DFT results

When CaAu$_4$P$_2$ (space group #166) is calculated with PBEsol+D3(BJ) (remark: doubtful: it includes the strain energy of another functional's geometry), the ΔH$_f$ is -0.25 eV/atom. We ran PBEsol on filled β-cristobalite-type CsTaN2 (space group Fd-3m) and found that its C$_{44}$ is 43.90 GPa, its ν$_{VRH}$ is 0.365, its longitudinal wave speed c$_L$ in a polycrystal is 4.843 km/s, its transverse elastic wave velocity in the polycrystal is 2.232 km/s and its elastic Debye temperature θ$_D$ is 267.7 K. We ran PET-OMat-S (machine-learned potential) on SrSiVSbO$_8$ (space group #143) and found that its volume is 13.7 Å³ per atom. When Nb$_3$Hf$_3$GeSi$_2$ (space group #189) is calculated with r2SCAN, the ΔH$_f$ is -0.55 eV/atom. We ran rev-vdW-DF2 on GeSnSSe$_3$ (space group #8) (on the lattice of TiSnSSe3) and found that its calculated bandgap energy is 0.00 eV. When VTaS4 (space group P21212) is calculated with r2SCAN, the volume is 18.3 Å³ per atom. We ran PET-OMAD-S (machine-learned potential) on Cu4Zn3 (space group Immm) (remark: without LO-TO splitting) and found that its highest optical phonon frequency at Γ is 221 1/cm. We ran LDA on ε-Fe$_3$N and found that its volume is 9.3 Å³ per atom. When it is measured, the volume is 10.58 Å³/atom (diffraction). When AlSe (space group #225) is calculated with SCAN+rVV10, the ΔH$_f$ is -0.44 eV/atom. We ran HSE06 on CsK$_3$S$_2$ (space group #122) and found that its ΔH$_f$ is -1.10 eV/atom. We ran PBEsol on BiOF (space group #166) and found that its C$_{33}$ is 99.76 GPa, its C$_{44}$ is 33.91 GPa, its ν$_{VRH}$ is 0.305, its longitudinal wave speed c$_L$ in a polycrystal is 3.845 km/s, its transverse elastic wave velocity in the polycrystal is 2.036 km/s and its elastic Debye temperature θ$_D$ is 272.8 K. We ran r2SCAN on Mg$_2$In$_3$MnS$_8$ (space group #166) (at 0.5 GPa) and found that its N(E) within ~0.4 eV of E$_F$ is 0.144 states/eV per atom, its degree of spin polarisation around E$_F$ is 99.69 % and its maximum site-projected spin moment is 3.969 μB. We ran r2SCAN on HfZr$_2$Pt$_4$As$_4$ (space group #121) and found that its direction-averaged hole mass m$_h$ (harmonic mean) is 0.262 m_e. We ran GAM on CaAg$_2$Se$_4$ (space group #88) and found that its N(E) within ~0.4 eV of E$_F$ is 0.376 states/eV per atom. We ran HSE06 on Ca$_3$Ir$_2$O$_6$ (space group #167) and found that its calculated lowest direct band-gap energy E$_{dir}$ is 2.740 eV. When CuTa$_3$Nb$_2$Ru$_6$ (space group #99) is calculated with HISS, the calculated bandgap energy is 0.00 eV.